Computed values

According to DFT (PBEsol), Ni3Pt2Co3 (space group P-4m2) (+1% isotropic strain within the (001) plane) has a lattice constant a of 3.648 Å, a lattice constant c of 7.084 Å, a density of 13.09 g/cm³, a mean distance to the nearest neighbour of 2.537 Å, a shortest distance from Co to its first shell of neighbours of 2.531 Å and a longest distance from Co to its first shell of neighbours of 2.579 Å.
At the DFT (LDA) level, TiSiS2 (space group Pmm2) (+1.5% uniaxial strain along [100]) shows a density of states at the Fermi level of 0.199 states/eV per atom, a mean Fermi velocity of 4.264 10⁵ m/s and a uniaxial stress, positive in tension of 1.767 GPa.
At the DFT (PBE) level, Al3NAs2 (space group I-4m2) shows an elastic Debye temperature of 451.8 K.
According to DFT (r2SCAN), Hf3CN2 (space group P21/m) (-1% isotropic strain within the (001) plane) has a volume of 11.7 Å³/atom.
According to DFT (PBEsol), a 2D sheet of TaHf3S6Se2 (strained +3% along both in-plane axes) has a computed band gap of 0.00 eV.
According to DFT (r2SCAN), Mo (space group Im-3m) has a density of states within about 0.2 eV of the Fermi level of 0.568 states/eV per atom and a mean Fermi velocity of 8.215 10⁵ m/s.
At the HSE06@PBE level, TlO4Cl (space group F-43m) (+0.75% isotropic strain within the (110) plane) shows a computed smallest direct gap of 6.207 eV.
According to PET-OMAD-S+D3(BJ) (machine-learned potential), wurtzite InN (space group P63mc) (remark: without LO-TO splitting) has a top optical phonon of 571 cm-1. In the lab, InN (F-43m) shows a highest zone-centre phonon of 457 cm⁻¹ (film, Raman scattering).
According to DFT (PBEsol), Nb2Ti4C3N3 (space group Pm) (+0.8% isotropic strain within the (001) plane) has a volume of 10.1 Å³/atom.
According to PBE+D3, AlInO3 (space group R3c) (+1.5% isotropic strain within the (0001) plane) has a computed band gap of 2.11 eV.
According to DFT (LDA), Pb2Bi2Te5 (space group P-3m1) (remark: without LO-TO splitting) has a top optical phonon of 140 cm-1.
At the DFT (LDA) level, PdK2Cl4 (space group P4/mmm) shows a lowest optical phonon at the zone centre (negative if imaginary) of 95.07 cm⁻¹.
At the PET-OMAD-S (machine-learned potential) level, Zn2SeTe (space group P3m1) (+1% biaxial strain in the (10-10) plane) shows a volume of 25.5 Å³/atom.
At the DFT (r2SCAN) level, Ga3Fe (space group P42/mnm) (+1.2% isotropic strain within the (001) plane) shows a volume of 15.7 Å³/atom. Experimentally, unstrained Ga3Fe (P42/mnm) has a volume of 16.07 Å³/atom (diffraction).
According to DFT (LDA), B3PSb2 (space group P3m1) (+2% isotropic strain within the (0001) plane) has a hole mass (harmonic mean over directions) of 0.232 m_e.
At the r2SCAN+D3(BJ) level, Mo3WS6Se2 (space group Pm) (-1% uniaxial strain parallel to [010]) shows a lattice constant a of 5.554 Å, a lattice constant b of 3.171 Å, a lattice constant c of 12.56 Å, a density of 6.171 g/cm³, a mean distance to the nearest neighbour of 2.417 Å and a shortest distance from Se to its first shell of neighbours of 2.516 Å.
According to PBEsol+SOC, AuYLiP2 (space group Pmmm) (remark: doubtful: it includes the strain energy of another functional's geometry) has an energy of formation of -0.81 eV/atom.
According to PBE+D3(BJ), Na6S5O (space group P31m) has a computed smallest direct gap of 1.286 eV.
At the DFT (r2SCAN) level, Zn5Se3Te2 (space group Imm2) shows a computed smallest direct gap of 1.342 eV.
At the DFT (PBEsol) level, antifluorite SnMg2 (space group Fm-3m) (external pressure of 3 GPa) shows a volume of 24.3 Å³/atom. Experiment gives SnMg2 (Fm-3m) at ambient pressure a volume of 25.73 Å³/atom (diffraction).
According to DFT (PBEsol), Ti5Zr (space group P-6m2) has a density of states within about 0.2 eV of the Fermi level of 1.013 states/eV per atom.
According to rev-vdW-DF2, MnSnN2 (space group P3m1) (+1.5% biaxial strain in the (0001) plane) has a volume of 15.1 Å³/atom.
According to rSCAN, Cd2SeTe (space group P-4m2) (remark: doubtful: it includes the strain energy of another functional's geometry) has an energy relative to the P3m1 structure of -6.12 meV/atom.
According to DFT (r2SCAN), L12 PtFe3 (space group Pm-3m) (+1% isotropic strain within the (001) plane) has a net moment of 2.32 μB/atom. Measurements on unstrained PtFe3 (Cu3Au (L1_2) type, ordered, Pm-3m) find a saturation moment per atom of 2.2 μB (extrapolated to 0 K, magnetization).